Simulation summary

AgSbS (C2/m, #12) / HSE06 / volume per atom 25.6 Å3/atom
AgGaSe₂ (P-4m2, #115) / WC / volume per atom 24.5 Å3/atom; vs measured: AgGaSe2 (I-42d): volume 24.26 Å³/atom (diffraction)
Ta₃Sn₂PbSe₆ (P-62m, #189) / MS-PBEl / volume per atom 24.0 Å3/atom
VNi₂ (Cmcm, #63) / r2SCAN / volume per atom 11.2 Å3/atom; vs measured: VNi2 (Immm): volume 11.57 Å³/atom (diffraction)
quaternary Heusler MnCoNiSn, (001) in-plane biaxial strain of +0.5% / PBEsol / volume per atom 13.1 Å3/atom
BeCd₃S₂Te₂ (R3m, #160) / PET-OMat-S (machine-learned potential) / volume per atom 27.6 Å3/atom
HfTaTi2N4 (I4/mmm) / PBEsol / volume per atom 10.2 Å3/atom
Mo₂OF₈ (C2/m, #12) / vdW-DF-C09 / volume per atom 14.7 Å3/atom